RbCuFe(PO4)2 (P21/c): calculated and measured properties

Volume: calculated: r2SCAN+U 12.78 Å³/atom | expt.: 12.66 Å³/atom (293 K, diffraction)